Simulation summary

Q: What does r2SCAN give for LaN3W2 (P2/m, no. 10)?
A: The volume is 14 Å³ per atom.

Q: What does r2SCAN+rVV10 give for Cu2O6SeTi (P6322, no. 182)?
A: The volume is 11 Å³ per atom.

Q: What does r2SCAN give for PdHf2O5 (C2)?
A: The volume is 12 Å³ per atom.

Task: estimate the r2SCAN result for beta-O2Te (Pbca, no. 61).
Answer: volume 16 Å³ per atom
Experiment gives it a volume of 15.36 Å³/atom (diffraction).